r2SCAN+rVV10 run on Sr₃Ge₂N₂ [P2₁/m] finished: cell volume per atom = 22.0 Å3/atom; vs measured: volume 22.34 Å³/atom (diffraction)